{"formula": "HfSi₂C₃", "sg": "P3m1", "case": "at p = 6 GPa", "xc": "HSE06", "calculated bandgap [eV]": 1.8}
{"formula": "manganese platinum oxide (MnPt₃O₈)", "sg": "R-3m", "xc": "HSE06", "calculated bandgap [eV]": 2.6}
{"formula": "MgRhCuZn intermetallic", "sg": "Pmmm", "xc": "LDA", "calculated bandgap [eV]": 0.0}
{"formula": "RbBe₄As₂P", "sg": "C2/m", "xc": "HSE06", "calculated bandgap [eV]": 0.7}
{"formula": "ordered Cs₀.₅Rb₁.₅PBr₅", "sg": "Pmm2", "case": "at p = 1.5 GPa", "xc": "HSE06", "calculated bandgap [eV]": 3.0}
{"formula": "Al₂CS", "sg": "P-4m2", "xc": "rMGGAC", "calculated bandgap [eV]": 1.1}
{"formula": "Cu₃AuSn₆ intermetallic", "sg": "R-3m", "xc": "HISS", "calculated bandgap [eV]": 0.0}
{"formula": "C₄H₉N₇", "sg": "P2₁/m", "case": "at p = 4 GPa", "xc": "HSEsol", "calculated bandgap [eV]": 6.1}
{"formula": "PbMg₂SeTe₂", "sg": "Cm", "case": "constrained to the PbCd₂SeTe₂ lattice", "xc": "GLLB-SC", "calculated bandgap [eV]": 2.9}
{"formula": "ZrMoS₂Te₂", "sg": "P-6m2", "xc": "HSE06", "calculated bandgap [eV]": 0.0}
{"formula": "Re3S4Te2", "sg": "P3m1", "xc": "HSE06+D3(BJ)", "calculated bandgap [eV]": 0.0}
{"formula": "Ti₂CoCuAl₄ intermetallic", "sg": "R-3m", "xc": "PBEsol", "calculated bandgap [eV]": 0.0}
{"formula": "lead mercury sulfide (Pb₄HgS₅)", "sg": "I4", "xc": "WC", "calculated bandgap [eV]": 0.4}
{"formula": "ordered RbZn₀.₅Cd₀.₅As", "sg": "P-4m2", "case": "constrained to the Cs₂ZnCdAs₂ lattice", "xc": "M06-SX", "calculated bandgap [eV]": 0.3}
{"formula": "C₁₄H₁₆Cl₂N₂O₆", "sg": "P-1", "xc": "HSE06+D3(BJ)", "calculated bandgap [eV]": 2.5}
{"formula": "CsKTeF₆", "sg": "P312", "case": "+2.4% [0001]/[11-20] shear strain", "xc": "HSE06", "calculated bandgap [eV]": 5.4}
{"formula": "Li₇Cu intermetallic", "sg": "Cmmm", "case": "+3% [010]/[100] shear strain", "xc": "LDA", "calculated bandgap [eV]": 0.0}
{"formula": "ordered Mn₂Ga₀.₅Al₀.₅", "sg": "Cmmm", "xc": "SCAN", "calculated bandgap [eV]": 0.0}
{"formula": "La₃Au₃Bi₂AsH₃", "sg": "R3", "xc": "HSE06", "calculated bandgap [eV]": 0.8}
{"formula": "In3GaTeSe3", "sg": "R3m", "case": "-1.6% uniaxial strain along [11-20]", "xc": "HSE06+D3", "calculated bandgap [eV]": 0.9}
{"formula": "cadmium rhodium telluride (CdRhTe)", "sg": "F-43m", "xc": "LDA", "calculated bandgap [eV]": 0.0}
{"formula": "ruthenium cobalt silicide (RuCo₄Si₅)", "sg": "Cmmm", "xc": "PBEsol+DMFT", "calculated bandgap [eV]": 0.0}
{"formula": "zirconium palladium nickel silicide (ZrPd₂NiSi₄)", "sg": "Pm", "case": "+2.25% biaxial (100) strain at constant perpendicular cell length", "xc": "MS-B86bl", "calculated bandgap [eV]": 0.0}
{"formula": "As2SSe2", "sg": "R-3m", "case": "-1.2% uniaxial strain along [11-20]", "xc": "HSE06+D3", "calculated bandgap [eV]": 1.0, "experiment": "unstrained As2SSe2 (amorphous): optical gap = 1.62 eV (298 K, glass; edge at 15% transmission, 0.178 cm thick (absorption about 8 cm-1), optical transmission)"}
{"formula": "tin oxide (SnO₂)", "sg": "I4/m", "case": "+1.12% [100]/[001] shear strain", "xc": "HSE06@PBE", "calculated bandgap [eV]": 3.6, "experiment": "SnO2 (phase not stated): band gap = 3.5 eV (approximate value, undoped n-type)"}
{"formula": "Ag₂Rh₅ intermetallic", "sg": "I4/mmm", "xc": "r2SCAN+rVV10", "calculated bandgap [eV]": 0.0}
{"formula": "Si9C7", "sg": "P3m1", "case": "at 2 GPa", "xc": "GFN1-xTB (tight binding)", "calculated bandgap [eV]": 0.0}
{"formula": "hafnium selenide (HfSe₃)", "sg": "Cmcm", "case": "(010)-plane biaxial strain: -1%", "xc": "HSE06+D3", "calculated bandgap [eV]": 0.8, "experiment": "unstrained HfSe3 (P21/m): band gap = 1.02 eV"}
{"formula": "Cd₆SSe₄Te", "sg": "Cm", "case": "at p = 4.5 GPa", "xc": "HSE06", "calculated bandgap [eV]": 0.0}
{"formula": "Pb3Mg2S5", "sg": "I4/mmm", "xc": "optB88-vdW", "calculated bandgap [eV]": 0.7}
{"formula": "In₅GaP₅Sb", "sg": "Pmm2", "xc": "PBEsol", "remark": "doubtful: the gap is so narrow that the bands may be crossed or inverted", "calculated bandgap [eV]": 0.1}
{"formula": "Sr₃LiPd₃ intermetallic", "sg": "Cmcm", "case": "+1.8% [010]/[100] shear strain", "xc": "LDA", "calculated bandgap [eV]": 0.0}